Computed values

## monoclinic TeSe2 (C2)
r2SCAN+D3(BJ) results
unit-cell parameter b: 4.253 Å
c: 5.330 Å
crystallographic density D_x: 5.476 g/cc
mean nearest-neighbor separation: 2.484 Å
conventional-cell β: 91.19 °
shortest bond length from Te to its first coordination sphere: 2.604 Å

## HfWVN3 (Imm2)
PBEsol results
remark: doubtful
unit-cell parameter b: 4.148 Å
c: 9.937 Å

## PbSi4C (Imm2), -2.4% uniaxial strain along [010]
r2SCAN results
unit-cell parameter b: 3.796 Å
crystallographic density D_x: 4.823 g/cc
mean nearest-neighbor separation: 2.200 Å
mean strain normal to the load axis: 0.628 %

## orthorhombic RePd2PtO6 (Cmmm)
r2SCAN results
remark: doubtful: two programs disagree under PBEsol
unit-cell parameter b: 10.34 Å
mean distance between the rhenium site and the 4 closest atoms: 1.986 Å

## triclinic AsP3 (P1)
rVV10 results
remark: doubtful
unit-cell parameter b: 4.500 Å

## orthorhombic CsCuSe (Cmcm)
HSE06 results
remark: doubtful: two programs disagree under PBEsol
unit-cell parameter b: 12.53 Å

## triclinic AgGaCl3Br (P1), uniaxial strain ∥ [100]: -2%
HSE06 results
remark: doubtful: two programs disagree under PBEsol
unit-cell parameter b: 6.045 Å

## orthorhombic SiSSe (Cmmm)
rev-vdW-DF2 results
unit-cell parameter b: 9.988 Å
c: 3.525 Å
crystallographic density D_x: 3.143 g/cc
mean nearest-neighbor separation: 2.203 Å
shortest bond length from Si to its first coordination sphere: 2.149 Å
maximum distance from Si to its first-shell neighbors: 2.313 Å
lab value: SiSSe (phase not stated): density 2.67 g/cm³ (orthorhombic, shock-synthesised, X-ray density)

## Au2Ge2BiSb (Pm), +0.5% uniaxial strain along [001]
r2SCAN results
remark: doubtful: the k-mesh, or the interpolation on it, may be too coarse
unit-cell parameter b: 4.023 Å
c: 6.780 Å

## monoclinic CuAgGa2Br8 (C2), under 3 GPa
r2SCAN results
remark: doubtful: two programs disagree under PBEsol
unit-cell parameter b: 10.59 Å

## monoclinic N (C2/c), under 2 GPa
rVV10 results
remark: doubtful
unit-cell parameter b: 3.623 Å

## C4O6 (P21/c)
r2SCAN+D3(BJ) results
unit-cell parameter b: 5.791 Å
crystallographic density D_x: 2.156 g/cc
mean nearest-neighbor separation: 1.278 Å
conventional-cell β: 117.7 °
shortest bond length from O to its first coordination sphere: 1.188 Å
maximum distance from O to its first-shell neighbors: 1.389 Å

## NaTaOCl4 (C2), -1.6% biaxial strain in the (100) plane
rVV10 results
unit-cell parameter b: 3.818 Å
c: 6.760 Å
crystallographic density D_x: 3.893 g/cc
mean nearest-neighbor separation: 2.355 Å
shortest bond length from O to its first coordination sphere: 1.906 Å
maximum distance from O to its first-shell neighbors: 1.912 Å

## epsilon-Bi2O3 (Pccn), +1.5% biaxial strain in the (100) plane
r2SCAN results
unit-cell parameter b: 12.88 Å
c: 5.687 Å
crystallographic density D_x: 8.402 g/cc
mean nearest-neighbor separation: 2.113 Å
shortest bond length from Bi to its first coordination sphere: 2.095 Å
maximum distance from Bi to its first-shell neighbors: 2.615 Å
lab value: Bi2O3 (Pccn): a = 4.955, b = 12.73, c = 5.585 Å (293 K, diffraction, on the paper's own axes); unstrained Bi2O3 (monoclinic, P21/c): density 9200 kg/m³

## Ge3O4 (P21/c)
r2SCAN+rVV10 results
unit-cell parameter b: 4.490 Å
c: 5.310 Å
crystallographic density D_x: 5.250 g/cc
mean nearest-neighbor separation: 1.885 Å
conventional-cell β: 94.21 °
shortest bond length from Ge to its first coordination sphere: 1.881 Å

## CuSiSO2 (Pmc21), at 4 GPa
r2SCAN+D3(BJ) results
remark: doubtful: two programs disagree under rVV10
unit-cell parameter b: 5.814 Å

## orthorhombic LaFeSi3 (Fmm2)
PBEsol results
unit-cell parameter b: 5.850 Å
c: 9.676 Å
crystallographic density D_x: 5.597 g/cc
mean interatomic distance between lanthanum and its 17 nearest neighbouring atoms: 3.177 Å

## epsilon-Au3In, uniaxial strain ∥ [001]: -3%
r2SCAN results
unit-cell parameter b: 6.152 Å
crystallographic density D_x: 15.97 g/cc
mean nearest-neighbor separation: 2.906 Å
shortest bond length from Au to its first coordination sphere: 2.903 Å
mean strain normal to the load axis: 1.377 %
lab value: Au3In (Pmmn): a = 4.746, b = 5.864, c = 5.168 Å (diffraction, on the paper's own axes)

## monoclinic H2SO4 (C2/c), under 1.5 GPa
r2SCAN+D3(BJ) results
unit-cell parameter b: 4.421 Å
crystallographic density D_x: 2.373 g/cc
mean nearest-neighbor separation: 1.183 Å
maximum distance from O to its first-shell neighbors: 1.429 Å
lab value: H2SO4 (C2/c): a = 8.181, b = 4.696, c = 8.563 Å (113 K, diffraction, on the paper's own axes)

## α-V2O5 (Pmmn)
r2SCAN results
remark: doubtful: two programs disagree under PBEsol
unit-cell parameter b: 11.52 Å
c: 4.374 Å
shortest bond length from V to its first coordination sphere: 1.573 Å
lab value: a = 11.493, b = 3.562, c = 4.369 Å (powder X-ray diffraction, on the paper's own axes)

## orthorhombic Au4CuSn3 (Pmm2)
r2SCAN results
remark: doubtful: two programs disagree under PBEsol
unit-cell parameter b: 5.720 Å

## Ag5Ge (Amm2)
PBEsol results
remark: doubtful
unit-cell parameter b: 8.586 Å

## NdFeSi3 (Fmm2)
PBEsol results
unit-cell parameter b: 5.723 Å
c: 9.639 Å
crystallographic density D_x: 5.997 g/cc
mean nearest-neighbor separation: 2.366 Å
mean interatomic distance between neodymium and its 17 nearest neighbouring atoms: 3.127 Å

## orthorhombic PtNO2F6 (Cmmm), under 3 GPa
r2SCAN+D3(BJ) results
unit-cell parameter b: 6.751 Å
c: 5.437 Å
crystallographic density D_x: 5.095 g/cc
mean nearest-neighbor separation: 1.656 Å
shortest bond length from F to its first coordination sphere: 1.879 Å
maximum distance from F to its first-shell neighbors: 1.896 Å